First-principles data

cubic diamond (carbon)
functional: r2SCANh
lattice parameter a: 3.552 angstrom
measured: a = 3.567 Å (diamond, 300 K)

ilmenite sodium bismuthate(V) (#148)
functional: BLYP
mean atomic volume: 15.6 A^3/atom
measured: volume = 14.31 Å³/atom (diffraction)

ReCl3 (R-3m)
functional: optB88-vdW
enthalpy of formation: -0.90 eV atom⁻¹
measured: formation enthalpy = -263.6 kJ/mol, or -0.683 eV/atom (hexagonal, 298 K)

BaNd2CuO5 (P4/mbm)
functional: HSE06
remark: 4f levels left out
calculated VBM–CBM gap: 3.60 eV

zinc-blende InAs (F-43m)
functional: vdW-DF3-opt2
G$_{iso}$: 25.1 GPa
Young's modulus (isotropic average): 64.8 GPa
polycrystalline Poisson's ratio ν: 0.290
elastic constant C$_{11}$: 73.2 GPa
elastic constant C$_{12}$: 40.7 GPa
elastic constant C$_{13}$: 40.7 GPa
measured: shear modulus = 28 GPa, Young's modulus = 74 GPa, Poisson's ratio = 0.28 (polycrystal), C11 = 83.29 GPa (single crystal, 293 K), C12 = 45.4 GPa (single crystal, 293 K, ultrasonic)

NdScO3 (Pnma)
functional: HSEsol
remark: 4f levels left out
calculated VBM–CBM gap: 6.17 eV
measured: NdScO3 (Pnma): optical gap = 5.52 eV (extrapolated as a direct edge, at an unstated temperature, by spectroscopic ellipsometry, on a film)

tetragonal Ag$_{2}$Y (#139)
functional: MS2
lattice parameter a: 3.686 angstrom
lattice parameter c: 9.221 angstrom
measured: a = 3.701, c = 9.201 Å (MoSi2 type)

yuanjiangite (SnAu)
functional: B3LYP
mean atomic volume: 24.9 A^3/atom
measured: volume = 22.35 Å³/atom (diffraction)

rock-salt europium monosulfide
functional: optB88-vdW
mean atomic volume: 24.8 A^3/atom
measured: volume = 26.58 Å³/atom (diffraction)

cubic Os$_{4}$LaSb$_{12}$ (#204)
functional: RPBE
enthalpy of formation: -0.16 eV atom⁻¹

orthorhombic NaInTe$_{2}$O$_{6}$ (#61)
functional: BLYP
mean atomic volume: 16.6 A^3/atom
measured: volume = 14.96 Å³/atom (298 K, diffraction)

alpha-gallium trifluoride
functional: PET-MAD (a learned potential that was trained on r2SCAN), at its own relaxed structure and not DFT's
mean atomic volume: 11.4 A^3/atom
measured: volume = 11.77 Å³/atom (293 K, diffraction)

rhombohedral triniobium octabromide (Nb$_{3}$Br$_{8}$) (#166)
functional: LDA
enthalpy of formation: -1.00 eV atom⁻¹

monoclinic GaBa$_{2}$Se$_{4}$ (#14)
functional: r2SCAN0
calculated minimum direct band gap: 2.89 eV
measured: band gap = 1.63 eV (UV/vis/NIR diffuse reflectance)

cubic calcium titanium oxide (#221)
functional: HSE06
lattice parameter a: 3.842 angstrom
measured: a = 3.85 Å (cubic perovskite, pseudocubic)

wurtzite silver(I) iodide
functional: revTPSS
bulk modulus: 27 GPa
measured: bulk modulus = 24 GPa (β)

cubic iron(II) aluminate (FeAl$_{2}$O$_{4}$) (#227)
functional: r²SCAN
bulk modulus: 210 GPa
measured: bulk modulus = 210.3 GPa (hercinite, adiabatic)

corundum-type Nb$_{2}$Mg$_{4}$O$_{9}$
functional: LDA
lattice parameter a: 5.105 angstrom
lattice parameter c: 13.834 angstrom
measured: a = 5.161, c = 14.028 Å (diffraction)

RuIn3 (P42/mnm)
functional: r2SCAN+rVV10
mean atomic volume: 22.2 A^3/atom

B2 C1 Ni2 Tm1 (I4/mmm, no. 139)
functional: GGA-PBEsol
remark: 4f moments left out
net magnetic moment μ: 0.00 μB/atom

orthorhombic InGdBa$_{2}$Se$_{5}$ (#36)
functional: GGA-PBE
lattice parameter a: 4.321 angstrom
lattice constant b: 19.174 angstrom
lattice parameter c: 13.458 angstrom
measured: a = 4.269, b = 18.79, c = 13.269 Å (153 K, diffraction, on the paper's own axes)

orthorhombic nickel sulphate (NiSO$_{4}$) (#63)
functional: LDA
mean atomic volume: 10.0 A^3/atom
measured: volume = 10.68 Å³/atom (diffraction)

hexagonal zirconium(III) chloride (ZrCl$_{3}$) (#193)
functional: HSE06
calculated VBM–CBM gap: 1.21 eV

monoclinic Na$_{6}$Si$_{3}$OS$_{8}$ (#14)
functional: HSEsol
calculated minimum direct band gap: 4.65 eV

tetragonal K$_{2}$CeP$_{2}$O$_{8}$ (#141)
functional: PBE0
lattice parameter a: 6.830 angstrom
lattice parameter c: 17.721 angstrom
measured: a = 7.032, c = 16.68 Å (diffraction)

CsSmCdSe3 (Cmcm)
functional: vdW-DF2
lattice parameter a: 4.469 angstrom
lattice constant b: 16.338 angstrom
lattice parameter c: 11.639 angstrom
measured: a = 4.3, b = 15.779, c = 11.201 Å (153 K, diffraction, on the paper's own axes)

orthorhombic ZnDyCsTe$_{3}$ (#63), cell and ions relaxed in r2SCAN+rVV10
functional: G0W0 and the Wannier-Mott model, for the lowest exciton, which may be dark or indirect
remark: with the binding by the Wannier–Mott model; 4f levels left out
calculated optical bandgap (E$_{g}$^opt): 2.63 eV
measured: band gap = 2.12 eV (approximate value)

trigonal bismuth telluride iodide (BiTeI) (#156)
functional: PBE0
remark: the highest of several in any direction
long-wavelength LO phonon frequency ω$_{LO}$: 157 1/cm

K2EuGeSe5 (P21/c)
functional: vdW-DF2
remark: it relaxed far from the starting structure
enthalpy of formation: -1.08 eV atom⁻¹

orthorhombic chromous chloride (CrCl$_{2}$) (#58)
functional: r2SCAN+rVV10
enthalpy of formation: -1.45 eV atom⁻¹
measured: formation enthalpy = -395.4 kJ/mol (orthorhombic, 298 K)

carlinite (thallous sulfide)
functional: revTPSS
mean atomic volume: 29.0 A^3/atom
measured: volume = 28.71 Å³/atom (diffraction)

orthorhombic Rb$_{3}$Ti$_{3}$O$_{20}$P$_{5}$ (#29)
functional: HSEsol
enthalpy of formation: -2.74 eV atom⁻¹